First-principles data

- Re4Fe2PtNi3 [P4mm, No. 99], at the lattice parameters of Mn4Fe2PtNi3: PBEsol+DMFT calculated band gap Eg 0.00 eV
- Y3Ru2Sn [P4/mmm, No. 123]: HSE06 hybrid DFT calculated band gap Eg 0.00 eV
- Ga5AlP3As3 [P3m1]: SCAN calculated band gap Eg 1.28 eV
- Ca3SiO [Imma, No. 74], +0.5% [010] uniaxial strain: DFT-LDA calculated band gap Eg 0.00 eV [experiment: unstrained Ca3SiO (Imma): band gap = 0.87 eV (powder, diffuse reflectance)]
- Hf2FePtSb2 [I-42d], -1.2% biaxial strain in the (001) plane: HSE06 hybrid DFT calculated band gap Eg 1.71 eV
- Ta7Pd [Pm-3, No. 200]: M06-SX calculated band gap Eg 0.00 eV
- NbSBr2 [C2, No. 5]: DFT (PBEsol) calculated band gap Eg 0.87 eV
- C6H18Br2N2Pd [C2/m, No. 12]: HSE12s calculated band gap Eg 3.79 eV
- K2BaTa2O7 [I4/mmm, No. 139]: HSE06 hybrid DFT calculated band gap Eg 3.59 eV
- CaC2 [I4/mmm], -3.6% biaxial strain in the (110) plane: PBE0 calculated band gap Eg 2.87 eV
- N-niobium pentoxide: DFT-LDA calculated band gap Eg 1.76 eV [experiment: Nb2O5 (amorphous): band gap = 3.4 eV]
- BiFe2F9 [P321, No. 150]: optB88-vdW (remark: not the ground state) calculated band gap Eg 0.60 eV
- SnO [P63mc], on the lattice of PbO: HSE06 hybrid DFT calculated band gap Eg 2.08 eV [experiment: unstrained SnO (P4/nmm): band gap = 0.7 eV]
- TiFeCoAl [F-43m]: HSE06 hybrid DFT calculated band gap Eg 1.44 eV
- Mg4ZnS5 [R3m], +1.5% uniaxial strain along [11-20]: HSE06 hybrid DFT calculated band gap Eg 3.83 eV
- CsAlS2 [C2/c, No. 15], -1.5% [010] uniaxial strain: DFT (PBEsol) calculated band gap Eg 3.50 eV
- Bi3SbTe6 [R-3m], at 4 GPa: rev-vdW-DF2 (remark: doubtful: the gap is so narrow that the bands may be crossed or inverted) calculated band gap Eg 0.11 eV
- C20H16Br2 [P-1], at 4.5 GPa: HSE06+D3 calculated band gap Eg 3.76 eV
- Ag2ZnSiS4 [Pc]: PBEsol+D3 calculated band gap Eg 1.84 eV [experiment: band gap = 3.28 eV (monoclinic, direct)]
- NbPt3 [I4/mmm, No. 139]: revTPSS calculated band gap Eg 0.00 eV
- MgPb3S4 [R-3m, No. 166]: HSE06 hybrid DFT calculated band gap Eg 0.81 eV
- CsRbNbCl4Br2 [I-4m2, No. 119]: r2SCAN-L calculated band gap Eg 0.00 eV
- thortveitite-type cobalt pyrophosphate: r2SCAN meta-GGA calculated band gap Eg 1.46 eV
- SnSc2Te4 [R-3m, No. 166]: HSEsol calculated band gap Eg 0.00 eV